tetragonal RbNaHI in P4mm, (110) face, t_film = 9.2 Å | AM05 | E_surf: 0.09 J/m^2
rhombohedral ordered Cd0.75Zn0.25Te0.25Se0.75 in R3m | DFT (PBE) | compression modulus: 45 GPa
cubic Rb2OsBr6 in Fm-3m, (111) face, t_film = 6.0 Å | DFT (PBEsol) | E_surf: 0.07 J/m^2
rhombohedral InSe in R3m, freestanding sheet, 3 ML | PBE+D3 | computed band gap E_g: 0.82 eV; vs measured: InSe (R3m): band gap 1.47 eV (nanostructure, 5 layers, 300 K, Photoluminescence)
CsI3 in Pnma | optB88-vdW | computed direct band gap: 1.627 eV; vs measured: band gap 1.79 eV (single crystal)
monoclinic Pt4InSb in C2/m, (010) face, t_film = 5.9 Å | DFT (PBE) (remark: doubtful: it includes the strain energy of another functional's geometry) | E_surf: 1.26 J/m^2
rhombohedral ordered Hf1.5Zr0.5Mo0.5W0.5N3 in R3, neutral point defect V_Hf (site 2 of 3), 48-atom supercell, referenced to the pure elements | DFT (PBEsol) (remark: doubtful: the cell's symmetry or starting geometry may have kept it from a lower structure) | ΔE_f: 2.33 eV
tetragonal CuCr2S4 in I41/amd, neutral point defect V_Cu, 28-atom supercell | DFT (PBEsol) | DOS within ~0.4 eV of E_F: 0.422 states/eV per atom | spin polarisation of the electronic states near the Fermi level: 76.11 % | net magnetic moment of the simulation cell (spin only): 19.12 μB | largest atomic spin magnetic moment: 2.355 μB
monoclinic ordered Mg0.5Zn0.5O in C2/m | DFT (PBEsol) | computed direct band gap: 2.123 eV; vs measured: Mg0.5Zn0.5O (alloy, P63mc): band gap 4.5 eV (film)
rock-salt NbC in Fm-3m, neutral C vacancy, 32-atom cell, Nb-rich | SCAN (remark: doubtful: it includes the strain energy of another functional's geometry) | ΔE_f: -1.03 eV
Al4Sb3As in P-43m | DFT (PBEsol) | harmonic mean of the directional hole effective masses: 0.174 m₀ | shear modulus (VRH average): 30.91 GPa | Hill-averaged Young's modulus: 78.67 GPa | highest phonon frequency at q = 0 for the cell used in the calculation: 348.8 cm^-1 | ΔE_mix vs. F-43m AlSb and F-43m AlAs: 23.06 meV/atom
rhombohedral ordered Cd0.5Hg0.5Se0.5Te0.5 in R3m, (11-20) face, t_film = 8.9 Å | DFT (PBEsol) | electron affinity: 4.46 eV
triclinic In5AlPAs5 in P1, neutral point defect Al_As (site 5 of 5), 24-atom supercell | DFT (PBEsol) | mean radial displacement of the defect's first coordination shell (positive outward): 0.026 Å | largest displacement of a host atom: 0.082 Å
ZrSiC2 in Pmc21, (010) surface, 6.2 Å film | DFT (PBE) | ionization potential: 3.74 eV
monoclinic TiTaSi4 in C2, point defect Ga_Si (site 4 of 4), 1 out of 20 | DFT (PBE) | lattice constant a: 3.561 Å | lattice parameter b: 13.78 Å | unit-cell edge length c: 3.601 Å | doped-site bond distance d_avg, averaged over the 8 nearest neighbours: 2.641 Å | relative change in mean atomic volume: 0.317 %
La2NiSnO6 in P21/c | DFT (PBE) | shortest interatomic distance: 2.091 Å
AlTaO4 in P2/c, (001) surface, 7.3 Å film | HSE06@PBE | computed direct band gap: 4.864 eV
Pd in Fm-3m, (110) surface, 9.8 Å film | EAM (force field) | E_surf: 1.48 J/m^2; vs measured: Pd (fcc, Fm-3m): mean surface energy 2.1 J/m²
orthorhombic ordered Hf0.5Ti0.5O2 in P21212, (010) face, t_film = 5.1 Å | PBE+U | ionization potential: 6.57 eV
hexagonal RbPb2AsBr2 in P-6m2 | r2SCAN+rVV10 | Debye temperature derived from elastic moduli: 155.3 K
monoclinic In5GaAs2P4 in Pm | MACE-MPA-0+D3(BJ) (machine-learned potential) | formation energy: -0.20 eV atom⁻¹
TiVO4 in Cmmm, (100) surface, 6.4 Å film | DFT (PBEsol) (remark: doubtful) | E_vac − E_F: 5.28 eV
stishovite (SiO2) in P42/mnm, (001) face, t_film = 9.4 Å | DFT (r2SCAN) | avg. NN distance r_NN: 1.713 Å | height difference between the highest and lowest nuclei in the film: 8.262 Å | shortest interatomic distance: 1.655 Å
cubic AlB3Sb4 in P-43m | DFT (PBE) | formation energy: 0.41 eV atom⁻¹